Computed values

compound	symmetry	case	theory	calculated direct band gap [eV]	lab value
trigonal PbZnSe2	P3m1	-	HSE06@PBE	1.413	-
monoclinic Zn4S3Te	Cm	at 6 gigapascals	HSE06@PBE	1.936	-
GeSiO4	Cmmm	+2% uniaxial strain along [100]	GGA-PBEsol	2.801	-
tetragonal PZT 50/50	P4/mmm	-	WC	1.660	-
AlGa2N3	Cc	-	GW (G0W0@PBE)	3.840	AlGa2N3 (alloy, P63mc): band gap 4.09 eV (film, photoluminescence peak)
monoclinic In2GaAl3N6	Cm	+2.4% [100] uniaxial strain	HSE06@PBE	2.554	-
SnSeS	P1	+1% biaxial strain in the (001) plane	HSEsol	1.590	-
FePdAs2Se2	P21	at 2.5 GPa	r²SCAN	0.714	-
CuBiO2	Immm	-2.25% biaxial strain in the (010) plane, other dimensions held	rVV10	0.649	-
zinc-blende GaN	F-43m	at 3 GPa	HSE06@PBE	2.883	GaN (zincblende, F-43m) at ambient pressure: band gap 3.3 eV (0 K, direct)
NaLiS2	P3m1	-	HSE06@PBE	2.066	-
cubic lanthanum disilicate	Fd-3m	-	r²SCAN+rVV10	4.899	-
HfZr3O8	P-42m	-	GGA-PBE	4.251	-
hexagonal HgZnS2	P63mc	-	r²SCAN	0.814	-
β-lithium orthovanadate	-	(001) biaxial strain, ε = +0.75%	r²SCANh	5.324	unstrained Li3VO4 (Pmn21): optical gap 3.87 eV (single crystal, UV-visible transmission edge)
Zn3Sn5O8	P4mm	on the lattice of Cd3Sn5O8	HSEsol	1.152	-
InScZnO4	R3m	-3% uniaxial strain along [1-100]	HSE	3.437	-
monoclinic ScAlN2	C2/m	(001) biaxial strain, ε = +3%	GW (G0W0@PBE)	2.762	-
tetragonal NaTaSO2	P4/mmm	-	HSE06@PBE	2.603	-
hexagonal WMoS4	P-6m2	-	LDA	1.556	Mo0.5W0.5S2 (alloy, 2H, P63/mmc): smallest direct gap 1.94 eV (80 K, reflectance spectroscopy)
tetragonal lithium metaarsenite	P4mm	same cell size and shape as LiSbO2	GGA-PBE	1.776	-
trigonal CsTlHfF6	P3m1	-	HSE06@PBE	7.300	-
orthorhombic MgCdSeTe	Pmm2	-	LDA	1.265	-
orthorhombic bismuth selenochloride	Pnma	at 1.5 gigapascals	PBE0@PBE	3.121	-
trigonal MgZn3O4	P3m1	-	WC	1.103	Mg0.25Zn0.75O (alloy, wurtzite, P63mc): band gap 3.8 eV (film, 300 K, optical absorption)
HfZrO4	Pc	-	GW (G0W0@PBE)	5.835	-
ScPb2TaO6	Amm2	-2% biaxial strain in the (001) plane	GGA-PBE	2.893	-
rhombohedral PbZnSSe	R3m	-	HSE06@PBE	2.109	-
InVO4	I41/a	-	mBJ	2.854	-
monoclinic Hg11Ga4P4Cl16	C2/m	-1% [001] uniaxial strain	LDA	2.376	-
trigonal MgCdZn2O4	P3m1	+2.25% biaxial strain parallel to (11-20), zero out-of-plane strain	GGA-PBE	0.486	-
2H-copper gallium oxide	P63/mmc	-	GGA-PBE	1.724	CuGaO2 (Pna21): band gap 1.47 eV (powder, diffuse reflectance absorption edge)